Computed values

At the DFT-HSE06 level, Ba5La3Se8 [R-3m] shows a HSE06 bulk modulus of 50 GPa, a G$_{HSE06}$ of 28 GPa and an E (HSE06) of 71 GPa.

According to DFT-HSE06, GeSe$_2$Sr [Pmc2$_1$] has a HSE06 bulk modulus of 38.6 GPa, a G$_{HSE06}$ of 24 GPa and an E (HSE06) of 60 GPa.

At the DFT-HSE06 level, B$_2$O$_6$PbTi [R$\bar{3}$] shows a HSE06 bulk modulus of 121 GPa, a G$_{HSE06}$ of 54 GPa and an E (HSE06) of 141 GPa.

According to DFT-HSE06, rubidium tetrathiotungstate (Rb$_2$WS$_4$) [Pnma] has a HSE06 bulk modulus of 12 GPa, a G$_{HSE06}$ of 6 GPa and an E (HSE06) of 17 GPa.

At the DFT-HSE06 level, Co$_2$Na$_4$O$_5$Rb$_2$ [P4$_2$/mnm] shows a HSE06 bulk modulus of 46 GPa, a G$_{HSE06}$ of 17 GPa and an E (HSE06) of 46 GPa.

According to DFT-HSE06, Mg3HgTe4 [P-43m] has a HSE06 bulk modulus of 38 GPa, a G$_{HSE06}$ of 14 GPa and an E (HSE06) of 37 GPa.

At the HSE06+D3 level, CdSe$_5$Zn$_4$ [I$\bar{4}$m2] shows a HSE06 bulk modulus of 66 GPa, a G$_{HSE06}$ of 26 GPa, an E (HSE06) of 68 GPa, a mean sound speed of 2.418 km/s and a G$_{min}$ of 15.4 GPa.

According to DFT-HSE06, Bi$_4$Pd$_4$Zr$_3$ [I$\bar{4}$2m] has a HSE06 bulk modulus of 102.8 GPa, a G$_{HSE06}$ of 41 GPa and an E (HSE06) of 108 GPa.

At the DFT-HSE06 level, CaCd2Sb2 [P-3m1] shows a HSE06 bulk modulus of 43 GPa, a G$_{HSE06}$ of 24 GPa and an E (HSE06) of 60 GPa.

According to DFT-HSE06, scandium aluminate perovskite [Pnma] has a HSE06 bulk modulus of 229 GPa, a G$_{HSE06}$ of 131 GPa and an E (HSE06) of 330 GPa. When it is measured, the bulk modulus is 218 GPa (GdFeO3-type perovskite, isothermal, from high-pressure compression) and the shear modulus is 140 GPa (perovskite, isotropic aggregate).

At the DFT-HSE06 level, Ba$_3$O$_9$Y$_4$ [R32] shows a HSE06 bulk modulus of 110 GPa, a G$_{HSE06}$ of 52 GPa and an E (HSE06) of 134 GPa.

According to DFT-HSE06, calcite-type indium borate [R$\bar{3}$c] has a HSE06 bulk modulus of 174 GPa, a G$_{HSE06}$ of 78 GPa and an E (HSE06) of 203 GPa. As measured, it has a bulk modulus of 158 GPa (synchrotron powder XRD in a diamond anvil cell at room temperature).

At the DFT-HSE06 level, monoclinic gallium oxide shows a HSE06 bulk modulus of 182 GPa, a G$_{HSE06}$ of 80 GPa and an E (HSE06) of 208 GPa. Measurements on Ga2O3 (C2/m) find a bulk modulus of 185 GPa (β, single crystal), a shear modulus of 88 GPa (β, Voigt average from measured single-crystal stiffnesses) and a Young's modulus of 209.3 GPa (single crystal, resonant ultrasound spectroscopy).

According to HSE06+D3, BaMo$_4$O$_{16}$Sb$_2$ [C2/c] has a HSE06 bulk modulus of 29 GPa, a G$_{HSE06}$ of 21 GPa and an E (HSE06) of 51 GPa.

At the DFT-HSE06 level, Ca$_2$N$_4$PbSi [I$\bar{4}$2m] shows a HSE06 bulk modulus of 120.8 GPa, a G$_{HSE06}$ of 29 GPa and an E (HSE06) of 82 GPa.

According to DFT-HSE06, Ag$_2$BGaSe$_4$ [P1] has a HSE06 bulk modulus of 64.5 GPa, a G$_{HSE06}$ of 21 GPa and an E (HSE06) of 57 GPa.

According to DFT-HSE06, BGeLiO$_4$ [I$\bar{4}$] has a HSE06 bulk modulus of 97 GPa, a G$_{HSE06}$ of 65 GPa and an E (HSE06) of 160 GPa.

At the DFT-HSE06 level, double perovskite Ba$_2$NbO$_6$Sc shows a HSE06 bulk modulus of 161.2 GPa, a G$_{HSE06}$ of 101 GPa and an E (HSE06) of 251 GPa.

At the DFT-HSE06 level, PbFCl-type gadolinium oxychloride shows a HSE06 bulk modulus of 76 GPa, a G$_{HSE06}$ of 36 GPa and an E (HSE06) of 94 GPa.

At the DFT-HSE06 level, LuO$_4$W [P2/c] shows a HSE06 bulk modulus of 170 GPa, a G$_{HSE06}$ of 72 GPa and an E (HSE06) of 188 GPa.

At the DFT-HSE06 level, B$_2$CeNiO$_6$ [R$\bar{3}$] shows a HSE06 bulk modulus of 151.2 GPa, a G$_{HSE06}$ of 56 GPa and an E (HSE06) of 149 GPa.

At the HSE06+D3 level, Ag2ZnSiTe4 [I-4] shows a HSE06 bulk modulus of 53 GPa, a G$_{HSE06}$ of 17 GPa, an E (HSE06) of 46 GPa, a mean sound speed of 1.898 km/s and a G$_{min}$ of 9.7 GPa.

At the HSE06+D3 level, CdCu$_2$SSe$_3$Sn [Cm] shows a HSE06 bulk modulus of 68 GPa, a G$_{HSE06}$ of 23 GPa, an E (HSE06) of 62 GPa, a mean sound speed of 2.252 km/s and a G$_{min}$ of 12.8 GPa.

At the DFT-HSE06 level, Ge$_3$Mg$_2$O$_8$ [C2/m] shows a HSE06 bulk modulus of 162 GPa, a G$_{HSE06}$ of 68 GPa and an E (HSE06) of 179 GPa.

At the DFT-HSE06 level, Bi$_2$O$_2$Sr$_5$ [P4/mmm] shows a HSE06 bulk modulus of 45.1 GPa, a G$_{HSE06}$ of 26 GPa and an E (HSE06) of 66 GPa.

According to DFT-HSE06, Ga$_2$MoO$_6$ [P4$_2$/mnm] has a HSE06 bulk modulus of 220 GPa, a G$_{HSE06}$ of 106 GPa and an E (HSE06) of 274 GPa.

According to DFT-HSE06, AgIn5S8 [F-43m] has a HSE06 bulk modulus of 72 GPa, a G$_{HSE06}$ of 22 GPa and an E (HSE06) of 60.9 GPa.

At the HSE06+D3 level, Cd$_4$Se$_3$Te [P$\bar{4}$3m] shows a HSE06 bulk modulus of 54 GPa, a G$_{HSE06}$ of 15 GPa, an E (HSE06) of 41 GPa, a mean sound speed of 1.796 km/s and a G$_{min}$ of 8.3 GPa.

According to DFT-HSE06, double perovskite strontium copper tellurate has a HSE06 bulk modulus of 130.3 GPa, a G$_{HSE06}$ of 55 GPa and an E (HSE06) of 145 GPa.

According to DFT-HSE06, Zn2HfO4 [P4322] has a HSE06 bulk modulus of 159 GPa, a G$_{HSE06}$ of 63 GPa and an E (HSE06) of 166 GPa.

At the DFT-HSE06 level, NiC2O4 [P21/c] shows a HSE06 bulk modulus of 58 GPa, a G$_{HSE06}$ of 42 GPa and an E (HSE06) of 101 GPa.

At the DFT-HSE06 level, Cu2Cd3P10 [R3m] shows a HSE06 bulk modulus of 68 GPa, a G$_{HSE06}$ of 45 GPa and an E (HSE06) of 110 GPa.